| Crystal | Symmetry | Case | Functional | Calculated minimum direct band gap [eV] | lab value |
|---|---|---|---|---|---|
| Mo2Se3Te | P3m1 | +1.2% biaxial strain in the (0001) plane | DFT-LDA | 0.999 | Mo2Se3Te (alloy, P63/mmc): optical gap 1.42 eV (1 layer, photoluminescence peak) |
| cubic perovskite MgKF3 | - | +1.5% uniaxial strain parallel to [110] | HSE06@PBE | 9.730 | - |
| MoWSe4 | P-6m2 | (0001)-plane biaxial strain: +2.4% | GLLB-SC | 1.329 | unstrained MoWSe4 (alloy, P63/mmc): smallest direct gap 1.56 eV (optical absorption at room temperature) |
| ZrAl2SrO6 | Imm2 | (001)-plane biaxial strain: +1.6% | HSE06@PBE | 5.499 | - |